Task: estimate the SevenNet-l3i5 (machine-learned potential) result for Ti2FeRuCo2Al2 (space group #115).
Answer: atomic volume 12.9 A^3/atom

Q: What does SevenNet-0 (machine-learned potential) give for NbV2Ge6 (space group #21) (-2.25% equibiaxial strain in (010))?
A: The atomic volume is 15.3 A^3/atom.

Task: estimate the PET-OMat-S (machine-learned potential) result for Ti2Co4GaAl (space group #123) (P4/mmm chemical order, 33% hetero-pairs).
Answer: atomic volume 12.5 A^3/atom

Q: What does PET-OMAD-S (machine-learned potential) give for ScNb3C2P2 (space group P3m1)?
A: The atomic volume is 13.6 A^3/atom.

Q: What does SG4 give for TiNi6As (space group P4/mmm)?
A: The atomic volume is 11.2 A^3/atom.

Task: estimate the MACE-MPA-0 (machine-learned potential) result for PdSn3 (space group #59) (-0.5% equibiaxial strain in (001)).
Answer: atomic volume 23.8 A^3/atom
When unstrained PdSn3 (Cmce) is measured, the volume is 22.60 Å³/atom (diffraction).

Task: estimate the N12 result for CsKNa2Hg4P4 (space group #107).
Answer: atomic volume 26.3 A^3/atom

Q: What does r2SCAN+D3(BJ) give for C4H10N4O2 (space group P-1) (at 4 GPa) (remark: doubtful: the cell isn't fully relaxed)?
A: The atomic volume is 7.0 A^3/atom.

Q: What does SevenNet-0 (machine-learned potential) give for Ca2Sr2SiGe (space group P-4m2)?
A: The atomic volume is 33.9 A^3/atom.

Task: estimate the r²SCAN result for TiRh (space group #51).
Answer: atomic volume 14.7 A^3/atom
When TiRh (P4/mmm) is measured, the volume is 14.60 Å³/atom (diffraction).

Q: What does rVV10 give for BiCrCl6 (space group #5)?
A: The atomic volume is 26.9 A^3/atom.

Q: What does BLYP give for Ti2PtNiSi2 (space group #160) (+2.4% [11-20] uniaxial strain)?
A: The atomic volume is 16.6 A^3/atom.

Task: estimate the GGA-PBEsol result for TiSn2TaO6 (space group #225).
Answer: atomic volume 12.5 A^3/atom

Task: estimate the PET-OMAD-S (machine-learned potential) result for In4SnSb2Se (space group #5).
Answer: atomic volume 33.5 A^3/atom

Q: What does r²SCAN give for Ti2VMo2 (space group #166) (pressurized to 4 GPa)?
A: The atomic volume is 15.1 A^3/atom.

Task: estimate the HSE result for MgHgMn2Te4 (space group #160) (remark: not the ground state).
Answer: atomic volume 33.7 A^3/atom

Task: estimate the r²SCAN result for MgMn6Se5Te2 (space group R3m).
Answer: atomic volume 27.8 A^3/atom

Task: estimate the HSEsol result for Ru2Cu3 (space group #166).
Answer: atomic volume 12.4 A^3/atom

Q: What does HSE06+D3 give for HfS3 (space group #63) (-1% equibiaxial strain in (010))?
A: The atomic volume is 20.6 A^3/atom.

Task: estimate the r²SCAN result for RbKHgTe (space group F-43m).
Answer: atomic volume 37.9 A^3/atom

Task: estimate the r²SCAN result for LiMgSc8Cd2Zn4 (space group #10).
Answer: atomic volume 20.2 A^3/atom

Q: What does GGA-PBEsol give for Zn3Ge (space group #194)?
A: The atomic volume is 15.7 A^3/atom.

Task: estimate the EAM (force field) result for Cu2Ag7 (space group P-31m) (at 3 GPa).
Answer: atomic volume 15.6 A^3/atom

Q: What does PET-OMAD-S (machine-learned potential) give for Al3PAs2 (space group #164)?
A: The atomic volume is 17.3 A^3/atom.